{"formula": "hexagonal gallium(III) nitride", "lab value": "volume 11.52 Å³/atom (diffraction)", "xc": "r²SCAN+D3(BJ)", "volume [Å³/atom]": 11.3}
{"formula": "Cr6Co7Ga16", "sg": "Fm-3m", "xc": "GGA-PBE", "volume [Å³/atom]": 13.8}
{"formula": "AlBNP", "sg": "R3m", "xc": "GGA-PBEsol", "volume [Å³/atom]": 11.4}
{"formula": "zinc-blende gallium(III) arsenide", "case": "-0.75% (110) biaxial strain", "lab value": "unstrained GaAs (F-43m): volume 22.59 Å³/atom (diffraction)", "xc": "bond-order (force field)", "volume [Å³/atom]": 22.5}
{"formula": "La4CuAlO8", "sg": "C2/m, No. 12", "case": "+1.2% (010) biaxial strain", "xc": "MACE-MPA-0 (machine-learned potential)", "volume [Å³/atom]": 14.1}
{"formula": "GeSi3", "sg": "R3m, No. 160", "xc": "LDA", "volume [Å³/atom]": 20.3}
{"formula": "CaS3 (calcium trisulfide)", "sg": "Pmm2, No. 25", "case": "under 1 GPa", "xc": "GGA-PBEsol", "remark": "doubtful: the k-mesh, or the interpolation on it, may be too coarse", "volume [Å³/atom]": 20.4}
{"formula": "ZnFeGaO4", "sg": "Imma, No. 74", "xc": "PBE+U", "volume [Å³/atom]": 11.0}